DFT results

At the rev-vdW-DF2 level, Hf2Si3C4Ge [R3m] shows a mass density of 6.833 g/cm³, a mean NN distance of 2.006 Å, a lattice parameter a of 3.176 Å, a lattice parameter c of 46.89 Å and a d_avg (Hf site to first-shell neighbours) of 2.131 Å. In the lab, SrSnO3 (orthorhombic, Pnma) at ambient pressure shows a density of 6.56 g/cm³ (powder, X-ray density). According to PBE, orthorhombic strontium tin oxide [Cmcm] (at 7.5 GPa) has a mass density of 6.433 g/cm³, a mean NN distance of 2.154 Å and a minimum distance from Sn to any other atom of 2.056 Å. According to PBEsol, Ag2AuSn [Pm] has a mass density of 12.07 g/cm³, a mean NN distance of 2.913 Å, a lattice parameter a of 5.187 Å, a unit-cell edge length b of 4.791 Å, a lattice parameter c of 5.883 Å and a lattice angle β of the conventional cell of 90.62 °. According to PBE, cubic Rb2TaNbS6 [Fm-3m] has a mass density of 4.516 g/cm³, a mean NN distance of 2.646 Å, a lattice parameter a of 9.786 Å and an average distance from the Rb site to its 12 nearest neighbors of 3.460 Å. According to PBE+D3(BJ), TaVS4 [P-6m2] has a mass density of 5.614 g/cm³, a mean NN distance of 2.410 Å, a lattice parameter a of 3.230 Å, a lattice parameter c of 11.79 Å and an average distance from the V site to its 6 nearest neighbors of 2.368 Å. According to r2SCAN, Mg2Cd3O5 [Imm2] has a mass density of 5.394 g/cm³, a mean NN distance of 2.052 Å, a lattice parameter a of 3.404 Å, a unit-cell edge length b of 17.69 Å, a lattice parameter c of 4.763 Å and an average distance from the Cd site to its 4 nearest neighbors of 2.201 Å. At the PBE level, rhombohedral MgZnO2 [R-3m] shows a mass density of 5.108 g/cm³ and a mean NN distance of 2.134 Å. According to PBE, rhombohedral Rh3Cu3Ni2 [R-3m] has a mass density of 9.938 g/cm³, a mean NN distance of 2.495 Å, a lattice parameter a of 4.194 Å, a lattice parameter c of 20.29 Å and an average distance from the Ni site to its 14 nearest neighbors of 2.728 Å. At the PBEsol level, orthorhombic SiTeO4 [Cmmm] shows a mass density of 5.551 g/cm³, a mean NN distance of 1.866 Å, a lattice parameter a of 6.661 Å, a unit-cell edge length b of 6.687 Å, a lattice parameter c of 2.951 Å and an average distance from the Si site to its 6 nearest neighbors of 1.835 Å. In the lab, LaBa2Cu3O7 (Pmmm) shows a = 3.897, b = 3.934, c = 11.791 Å (X-ray powder diffraction, on the paper's own axes). According to PBEsol, La-123 (LaBa2Cu3O7) has a mass density of 6.785 g/cm³, a mean NN distance of 2.095 Å, a lattice parameter a of 3.849 Å, a unit-cell edge length b of 3.912 Å, a lattice parameter c of 11.64 Å and an average distance from the La site to its 8 nearest neighbors of 2.490 Å. Experimentally, Sn (Fd-3m) has a density of 5.81 g/cm³ (grey tin (cubic), 293 K, X-ray lattice constants) and a = 6.491 Å (diamond cubic, phase stable below 13.2 C). At the PBEsol level, α-elemental tin [Fd-3m] shows a mass density of 5.664 g/cm³, a mean NN distance of 2.828 Å, a lattice parameter a of 6.530 Å and an average distance from the Sn site to its 4 nearest neighbors of 2.828 Å. At the PBE level, cubic Pb2ZrFeO6 [Fm-3m] shows a mass density of 8.586 g/cm³, a mean NN distance of 2.102 Å, a lattice parameter a of 7.982 Å and an average distance from the Pb site to its 12 nearest neighbors of 2.824 Å. According to PBEsol, monoclinic InAl3B2N6 [Cm] has a mass density of 3.570 g/cm³, a mean NN distance of 1.667 Å, a lattice parameter a of 14.52 Å, a unit-cell edge length b of 2.792 Å, a lattice parameter c of 7.993 Å and a lattice angle β of the conventional cell of 120.0 °. At the PBE level, cubic Ti4CN3 [Pm-3m] shows a mass density of 5.243 g/cm³, a mean NN distance of 2.134 Å, a lattice parameter a of 4.268 Å and an average distance from the Ti site to its 6 nearest neighbors of 2.134 Å. At the PBEsol level, monoclinic Hf5C5O2 [C2/m] shows a mass density of 11.55 g/cm³, a mean NN distance of 1.924 Å, a lattice parameter a of 10.84 Å, a unit-cell edge length b of 3.251 Å, a lattice parameter c of 8.798 Å and a lattice angle β of the conventional cell of 114.1 °. In the lab, MgH2 (Pbcn) shows a = 4.521, b = 5.438, c = 4.934 Å (295 K, powder diffraction, on the paper's own axes). In the lab, MgH2 (tetragonal, P42/mnm) shows a density of 1.45 g/cm³ (298 K). According to PBEsol, γ-magnesium dihydride (started as Pbcn) has a mass density of 1.486 g/cm³, a mean NN distance of 1.902 Å, a lattice parameter a of 4.469 Å, a unit-cell edge length b of 5.386 Å, a lattice parameter c of 4.889 Å and a minimum distance from Mg to any other atom of 1.902 Å. At the PBE level, hexagonal Ta2Hf2CN3 [P-6m2] shows a mass density of 13.89 g/cm³, a mean NN distance of 2.234 Å, a lattice parameter a of 3.150 Å, a lattice parameter c of 10.75 Å and an average distance from the Hf site to its 6 nearest neighbors of 2.265 Å. Measurements on MgF2 (P42/mnm) find a density of 3.177 g/cm³ (sellaite, X-ray) and a = 4.62, c = 3.05 Å (rutile). At the PBE level, rutile-type magnesium difluoride shows a mass density of 3.038 g/cm³, a mean NN distance of 2.015 Å, a lattice parameter a of 4.694 Å, a lattice parameter c of 3.090 Å and an average distance from the Mg site to its 6 nearest neighbors of 2.020 Å. As measured, unstrained InP (zincblende, F-43m) has a density of 4.78 g/cm³. According to PBEsol, cubic indium(III) phosphide [F-43m] (+1.5% biaxial strain in the (001) plane) has a mass density of 4.729 g/cm³, a mean NN distance of 2.553 Å, a shortest center-to-vertex distance in the P coordination polyhedron of 2.553 Å, a longest P bond length in the first coordination shell of 2.553 Å and an out-of-plane strain ε⊥ for the (001) orientation of -1.702 %. According to PBE, monoclinic HfSnPt2S8 [C2/m] has a mass density of 5.857 g/cm³, a mean NN distance of 2.443 Å, a lattice parameter a of 12.13 Å, a unit-cell edge length b of 7.242 Å, a lattice parameter c of 7.392 Å and a lattice angle β of the conventional cell of 124.5 °. As measured, Sn3N4 (γ, spinel, Fd-3m) has a density of 7.42 g/cm³. At the PBEsol level, β-tin(IV) nitride [P6_3/m] shows a mass density of 5.900 g/cm³, a mean NN distance of 2.029 Å, a lattice parameter a of 8.832 Å, a lattice parameter c of 3.435 Å and an average distance from the Sn site to its 4 nearest neighbors of 2.040 Å. At the r2SCAN level, orthorhombic In5PS4Cl2 [Amm2] shows a mass density of 3.926 g/cm³, a mean NN distance of 2.569 Å, a lattice parameter a of 9.407 Å, a unit-cell edge length b of 9.365 Å, a lattice parameter c of 7.721 Å and a d_avg (In site to first-shell neighbours) of 3.038 Å. According to PBE, orthorhombic CaCdSSe [Pmm2] has a mass density of 3.571 g/cm³, a mean NN distance of 2.658 Å, a lattice parameter a of 4.395 Å, a unit-cell edge length b of 4.483 Å, a lattice parameter c of 6.220 Å and an average distance from the Ca site to its 4 nearest neighbors of 2.773 Å. According to PBEsol, orthorhombic HAlSe2 [Pnma] has a mass density of 4.001 g/cm³, a mean NN distance of 1.935 Å, a lattice parameter a of 14.20 Å, a unit-cell edge length b of 3.624 Å, a lattice parameter c of 5.996 Å and a d_avg (Se site to first-shell neighbours) of 1.888 Å. According to PBEsol, rhombohedral CoAg [R-3m] (spins alternating (11-20) planes) has a mass density of 10.17 g/cm³ and a mean NN distance of 2.616 Å. At the PBE level, tetragonal Ni5Ge2Al3 [P4/mmm] shows a mass density of 6.915 g/cm³, a mean NN distance of 2.522 Å, a lattice parameter a of 2.933 Å, a lattice parameter c of 14.51 Å and an average distance from the Ge site to its 8 nearest neighbors of 2.548 Å. According to PBE, orthorhombic Ta3SbO10 [Pmm2] has a mass density of 7.655 g/cm³, a mean NN distance of 1.940 Å, a lattice parameter a of 3.837 Å, a unit-cell edge length b of 7.463 Å, a lattice parameter c of 6.245 Å and an average distance from the Sb site to its 5 nearest neighbors of 1.964 Å. According to rVV10, monoclinic TiIrSe4 [P2/m] has a mass density of 7.070 g/cm³, a mean NN distance of 2.558 Å, a lattice parameter a of 5.928 Å, a unit-cell edge length b of 3.682 Å, a lattice parameter c of 5.987 Å and a lattice angle β of the conventional cell of 92.04 °. Measurements on C (R-3m) find a = 2.461, c = 10.061 Å (graphite β, rhombohedral, hexagonal axes). Measurements on C (phase not stated) find a density of 3.5 g/cm³ (293 K, higher of two allotrope values). According to rev-vdW-DF2, rhombohedral graphite (carbon) [R-3m] has a mass density of 2.292 g/cm³, a mean NN distance of 1.423 Å, a lattice parameter a of 2.465 Å, a lattice parameter c of 9.922 Å and a minimum distance from C to any other atom of 1.423 Å. According to PBE, trigonal magnesium tin nitride [P3m1] has a mass density of 4.916 g/cm³, a mean NN distance of 2.065 Å, a lattice parameter a of 3.453 Å, a lattice parameter c of 5.596 Å and an average distance from the Mg site to its 4 nearest neighbors of 2.100 Å. At the PBEsol level, orthorhombic SnZrNb2O8 [Pmm2] shows a mass density of 6.627 g/cm³, a mean NN distance of 2.040 Å, a lattice parameter a of 3.538 Å, a unit-cell edge length b of 3.554 Å, a lattice parameter c of 10.44 Å and an average distance from the Nb site to its 4 nearest neighbors of 2.022 Å. At the rev-vdW-DF2 level, trigonal W3TiSe5Te3 [P3m1] shows a mass density of 8.416 g/cm³, a mean NN distance of 2.615 Å, a lattice parameter a of 3.413 Å, a lattice parameter c of 26.94 Å and an average distance from the Ti site to its 6 nearest neighbors of 2.652 Å.